Simulation summary

When orthorhombic BaSi2 (pressurized to 6 GPa) is calculated with DFT (r2SCAN), the volume per atom is 25.8 A^3/atom. In experiments on BaSi2 (Pnma) at ambient pressure, the volume is 29.03 Å³/atom (diffraction).